| formula | symmetry | case | theory | result | measured |
|---|---|---|---|---|---|
| niobium pentafluoride (NbF$_5$) | C2/m | - | LAK | ΔE$_f$ -3.45 eV/atom | formation enthalpy = -1814 kJ/mol (at 298 K, by fluorine combustion calorimetry) |
| demicheleite-(I) (BiSI) | Pnma | on the r2SCAN+rVV10 structure | evGW0 | computed smallest direct band-gap energy E$_g$,dir 2.80 eV | smallest direct gap = 1.63 eV (room-temperature photoluminescence peak) |